Calculated properties

CeFeSi-type TiGdGe by r2SCAN meta-GGA → maximum magnetic moment on an individual atom 7.31 μB, net magnetization 0.00 T, absolute DOS spin polarization at E_F 0.0 %, energy of the lowest non-ferromagnetic order relative to the ferromagnetic state -18 meV per magnetic atom; vs experiment: TiGdGe (I4/mmm): saturation moment per atom = 2.333 μB (polycrystal, 10 K, saturation magnetisation)